Calculations on the (010) surface plane of TaNiYCaO6 (Pc) (against: GaAs) with HSE06, as a correction to r²SCAN+U (remark: about 0.4 eV less on a face of like energy) yield an ionisation energy by HSE06 of 7.66 eV and an electron affinity by HSE06 of 2.54 eV.
With r2SCAN, we obtain for Bi2NiFeMn3 (Ima2) a bulk modulus of 65 GPa.
Calculations on Zn8Mg8LiSi16P31 (P1) with LAK yield a formation energy of -0.44 eV per atom.
Calculations on the (110) surface plane of Be2CdS3 (Cmc2_1) with r2SCAN yield a surface energy of 0.53 J/m².
Calculations on Al2SbP (P-4m2) with r²SCAN+rVV10 yield a density of 3.51 g/cm³, an energy above competing phases of 75 meV/atom and a cohesive energy of 3.87 eV/atom.
With HSE06, we obtain for GaPO4 (gallium(III) phosphate) (I-4) a formation energy of -2.25 eV per atom. Experimentally, GaPO4 (trigonal, P3121) has a formation enthalpy of -1413 kJ/mol.
With r²SCAN+rVV10, we obtain for Ga2ZnGe2Te2S (P-3m1) a bulk modulus of 36 GPa.
Calculations on CdAs2O6 (cadmium metaarsenate) (P-31m) with r²SCAN+rVV10 yield a net magnetic moment of 0.00 μB per atom.
With r2SCAN, we obtain for Ti3CrC4 (I4/mmm) a net magnetic moment of 0.00 μB per atom.
Calculations on WNaO3 (C2/m) with r2SCAN yield a density of 7.16 g/cm³, an energy above competing phases of 40 meV/atom, a cohesive energy of 5.77 eV/atom and a states at Fermi level of 0.15 per eV per atom.
Calculations on the (001) surface plane of MnTbSi (P4/nmm) with r2SCAN yield a surface energy of 1.03 J/m².
With r2SCAN, we obtain for the (110) surface of Cu15Sc7Ir8O30 (C2/m) a surface energy of 1.45 J/m².
Calculations on ThCu2Rb2S4 (C2/m) with HSE06 yield a calculated band gap with spin-orbit coupling of 2.10 eV and an energy above competing phases of 11 meV/atom.
With r²SCAN+rVV10, we obtain for the (100) surface plane of LiGaSe2 (lithium gallium diselenide) (P4_12_12) a surface energy of 0.42 J/m².
Calculations on the (110) surface plane of full-Heusler Pd2LiSi (slab: large) with RPBE yield an adsorption energy of H by RPBE of -0.33 eV, an adsorption energy of CO by RPBE of -0.83 eV and an adsorption energy of H less that of CO by RPBE of 0.50 eV.
Calculations on VTiB3 (Cmcm) with PBEsol yield a shear modulus of 259 GPa and a Young's modulus of 591 GPa.
With r2SCAN, we obtain for DyMo6Se8 (R-3) a formation energy of -0.84 eV per atom.
Calculations on AlMg4LiK6Sb2As4 (C222) with r²SCAN+rVV10 yield a shear modulus of 18 GPa and a Young's modulus of 45 GPa.
Calculations on PaGe2 (Cmcm) with r2SCAN yield a density of 9.77 g/cm³, an energy above competing phases of 44 meV/atom, a cohesive energy of 5.12 eV/atom and a states at Fermi level of 0.89 per eV per atom.
Calculations on the (001) surface plane of Sn2In3ScHg2S12 (C2/m) with r²SCAN+rVV10 yield a surface energy of 0.44 J/m².
With r2SCAN, we obtain for perovskite NiLaO3 (R-3c) a shear modulus of 80 GPa and a Young's modulus of 209 GPa.
With r2SCAN, we obtain for NiTaAs2 (Pnma) a bulk modulus of 167 GPa.
With r2SCAN, we obtain for SrCu2GeSe2S2 (P3121) a net magnetic moment of 0.00 μB per atom.
With r2SCAN, we obtain for H_i in SnPtGe (Cmce) a binding energy of one added H atom of -0.88 eV, a volume that one added H atom takes up of 8.2 Å³ and a change of the cell's net moment with one H atom added of 0.00 μB.
With LDA, we obtain for the (11-1) surface plane of BaCs2SiO4 (C2/m) an ionization potential of 3.70 eV.
With r2SCAN, we obtain for VSbO5 (P4_12_12) a formation energy of -1.99 eV per atom.
With r2SCAN, we obtain for Pt19Ni23 (Cmmm) a density of 15.50 g/cm³, an energy above competing phases of 40 meV/atom, a cohesive energy of 5.20 eV/atom and a states at Fermi level of 1.05 per eV per atom.
With r2SCAN, we obtain for Mo2Ti3 (R-3m) a bulk modulus of 165 GPa.
With r²SCAN+rVV10, we obtain for TeO2 (tellurium(IV) oxide) (P3_221) a bulk modulus of 42 GPa. Experimentally, TeO2 (P41212) has a bulk modulus of 46 GPa.
With r2SCAN, we obtain for BaRuO3 (barium ruthenium trioxide) (R-3m) a net magnetic moment of 0.00 μB per atom. Experiment gives BaRuO3 (3C cubic perovskite, Pm-3m) a saturation moment per atom of 0.16 μB.
Calculations on V15BaF48 (P-1) with r²SCAN+U (remark: the magnetic order is undecided) yield a net magnetic moment of 0.45 μB per atom.
With r2SCAN, we obtain for rock-salt tantalum(IV) carbide (no spin) a formation energy of -0.69 eV per atom. Experiment gives TaC (Fm-3m) a formation enthalpy of -144.1 kJ/mol (compiled thermochemical value).